First-principles data

TiTaW2 (space group #164), uniaxial [11-20] strain of +1% | DFT (PBEsol) | density of states within about 0.4 eV of the Fermi level: 1.000 states/eV per atom | energy relative to the unstrained cell: 0.983 meV/atom | uniaxial stress, positive in tension: 2.001 GPa
cubic perovskite PbMoO3 (space group #221), under 6 GPa pressure | PET-OMAD-S (machine-learned potential) | volume: 12.2 Å³ per atom
olivine LiFePO4, +1% equibiaxial strain in (001), other strain components zero | LAK | net magnetic moment: 0.57 μB per atom [observed: unstrained LiFePO4 (orthorhombic olivine, Pnma): saturation moment per atom 0.6286 μB (single crystal, in a saturating field, 5 K, pulsed-field magnetization)]
InAlSb2 (space group R-3m) | DFT (PBEsol) | formation energy: 0.01 eV per atom
ScY2N3 (space group #164) | MS2 (remark: doubtful: the gap is so narrow that the bands may be inverted) | mean electron effective mass: 0.19 electron masses
Ba2HfPbO6 (space group #123) | SevenNet-0 (machine-learned potential) | formation energy: -2.57 eV per atom
CSi7 (space group #8), (001) plane strained biaxially by +0.75% | Tersoff (force field) | energy relative to the unstrained cell: 1.075 meV/atom | mean in-plane stress, positive in tension: 1.341 GPa
GeBi4Te7 (space group #164) | rev-vdW-DF2 | volume: 33.3 Å³ per atom
LaSb3O9 (space group #20) | SevenNet-l3i5 (machine-learned potential) (remark: without LO-TO splitting) | highest zone-center phonon frequency: 804 cm⁻¹ [observed: LaSb3O9 (Cmcm): highest zone-centre phonon 860 cm⁻¹ (powder, FTIR absorption)]
fluorite-type SnO2 | DFT-LDA | volume: 10.7 Å³ per atom [observed: SnO2 (P42/mnm): volume 11.92 Å³/atom (diffraction)]
Rb2Se (space group #225), at the lattice parameters of Rb2S | DFT (PBE) | theoretical smallest direct gap: 2.596 eV
IrO2 (space group Pa-3), +1% biaxial strain in the (111) plane | r2SCAN+D3(BJ)-ATM+SOC (remark: doubtful) | density of states within about 0.4 eV of the Fermi level: 0.583 states/eV per atom
Ca3Mn2O7 (space group #63), uniaxial [001] strain of -2.4% | DFT (PBE) | hole mass (harmonic mean over directions): 2.247 m_e | largest spin moment on one atom: 2.389 μB | energy relative to the unstrained cell: 4.603 meV/atom | uniaxial stress, positive in tension: -5.420 GPa
Cd2GeSiO6 (space group R3) | HSE06@PBE | theoretical smallest direct gap: 3.815 eV
CuSnO2 (space group P4mm) | r2SCAN+rVV10 (remark: doubtful: it includes the strain energy of another functional's geometry) | formation energy: -0.99 eV per atom
CuNi6Al (space group #123) | DFT (PBE) | volume: 11.2 Å³ per atom
C11b NbSi2 | DFT (PBE) (remark: without LO-TO splitting) | highest zone-center phonon frequency: 327 cm⁻¹
Ga4N3P (space group #156) | GFN1-xTB (tight binding) | volume: 15.6 Å³ per atom
GeSi3 (space group #8), uniaxial [001] strain of +2%, laterally clamped | PBE0 | theoretical smallest direct gap: 1.655 eV
NbMoS2Se2 (space group #156), (0001) plane strained biaxially by +1.6% | PBE+D3(BJ) | density of states within about 0.2 eV of the Fermi level: 0.487 states/eV per atom | energy relative to the unstrained cell: 6.340 meV/atom | mean in-plane stress, positive in tension: 3.459 GPa
InGaAl2O6 (space group R3) | DFT (PBEsol) | mean electron effective mass: 0.29 electron masses
ScGa2AlN4 (space group #111) | DFT-LDA | mean electron effective mass: 0.28 electron masses
La2YTaO7 (space group #65) | HSE06@PBE | theoretical band gap: 4.96 eV
NiAs-type MoN (space group P63/mmc), +2.25% biaxial strain in the (0001) plane | r2SCAN meta-GGA | density of states within about 0.2 eV of the Fermi level: 0.470 states/eV per atom | mean Fermi velocity: 6.891 10⁵ m/s | energy relative to the unstrained cell: 20.18 meV/atom | mean in-plane stress, positive in tension: 13.61 GPa